crystal & space group & case & theory & volume [Å³/atom] & experiment \\
\hline
Cd7Sb & P4/mmm & - & DFT (r2SCAN) & 22.9 & - \\
BiSeBr & Pnma & +1.6% uniaxial strain along [100] & DFT-LDA & 28.4 & - \\
wurtzite MgO & P63mc & - & MACE-MPA-0 (machine-learned potential) & 12.1 & MgO (Fm-3m): volume 9.31 Å³/atom (296 K, diffraction) \\
monoclinic TaNbO5 & Pm & - & DFT (PBE) & 14.1 & - \\
trigonal TiZr2S4Se2 & P-3m1 & - & PBE+D3(BJ) & 21.3 & - \\
hexagonal niobium disulfide & P63/mmc & under 8 GPa pressure & GFN1-xTB (tight binding) & 14.6 & - \\
trigonal GaAl3As2Sb2 & P3m1 & - & DFT (PBE) & 26.9 & - \\
rock-salt NaBr & Fm-3m & - & PET-OMat-S (machine-learned potential) & 27.5 & volume 26.65 Å³/atom (305 K, diffraction) \\
monoclinic SnSiO4 & P2 & under 4.5 GPa pressure & MACE-MPA-0 (machine-learned potential) & 13.3 & - \\
monoclinic BaSrSi4 & P2/m & -0.75% (010) biaxial strain & DFT-LDA & 23.0 & - \\
trigonal MgZn3Se4 & P3m1 & +3% (0001) biaxial strain & DFT (PBE) & 25.3 & - \\
orthorhombic osmium diboride & Pmmn & under 4 GPa pressure & SevenNet-0 (machine-learned potential) & 9.2 & OsB2 (Pmmn) at ambient pressure: volume 9.14 Å³/atom (diffraction) \\
rhombohedral C2Si5 & R3m & - & DFT (PBEsol) & 14.6 & - \\
HfTaV2Si4 & Pmmm & - & DFT (PBEsol) & 14.5 & - \\
monoclinic Ge8SSe4Te3 & Pm & +4.5% strain applied along the [010] axis & rev-vdW-DF2 & 25.3 & - \\
Cd2Mn2SeTe3 & P3m1 & - & WC & 24.5 & - \\
trigonal HgZn3S4 & P3m1 & - & MACE-MPA-0 (machine-learned potential) & 21.8 & - \\
trigonal KZnLaH6 & P3m1 & - & DFT (r2SCAN) & 11.2 & - \\
orthorhombic AlB3N4 & Imm2 & under 6 GPa pressure & r2SCAN+D3(BJ)-ATM & 9.2 & - \\
monoclinic Cd2Pb3Se2Te3 & Cm & - & DFT (r2SCAN) & 36.8 & - \\
hexagonal In2GaAlS6 & P-6m2 & under 2 GPa pressure & PET-MAD-S 1.6+D3(BJ) (machine-learned potential) & 20.2 & - \\
hexagonal Ag4InBi & P-6m2 & - & DFT (r2SCAN) & 21.1 & - \\
TaNb3C4 & P-6m2 & +0.8% biaxial strain in the (0001) plane & CHGNet 0.3.0 (machine-learned potential) & 13.6 & - \\
orthorhombic Sn5S2Se2Te & Imm2 & +1.5% (010) biaxial strain & PET-OMat-S (machine-learned potential) & 28.8 & - \\
tetragonal HfZr2SnSe8 & I-4 & - & DFT (PBEsol) & 23.6 & - \\
SnSi4Ge5 & R3m & - & GFN1-xTB (tight binding) & 24.0 & - \\
AuInO2 & P3m1 & - & DFT (PBEsol) & 16.5 & - \\
tetragonal aluminum niobate & P-4m2 & - & RPBE & 10.3 & - \\
orthorhombic GeSiC & Imm2 & +2% (001) biaxial strain & DFT (PBEsol) & 14.5 & - \\
rhombohedral AuInSTe & R3m & under 3 GPa pressure & DFT (PBE) & 27.5 & - \\
tetragonal MgSnSTe & P4/mmm & - & DFT (PBE) & 26.0 & - \\
rhombohedral Ta5W2C7 & R-3m & +0.75% (0001) biaxial strain & DFT (r2SCAN) & 11.0 & - \\